crystal; symmetry; method; C33 [GPa]; C44 [GPa]; C66 [GPa]; measured
apatite Ca₅(PO₄)₃F; -; SCAN; 195; 42.0; 54.6; C33 178 GPa (apatite), C44 44.3 GPa (apatite), C66 49.5 GPa (fluorapatite, sonic velocity)
calcium nitride (Ca₂N); R-3m; rev-vdW-DF2; 57.9; 4.0; 37.9; -
wolframite-type MgWO4; P2/c; r2SCAN meta-GGA; 298; 76.7; 43.8; -
cubic CsPbCl3; Pm-3m; MS2; 57.4; 5.4; 5.4; C44 5.04 GPa (by ultrasound)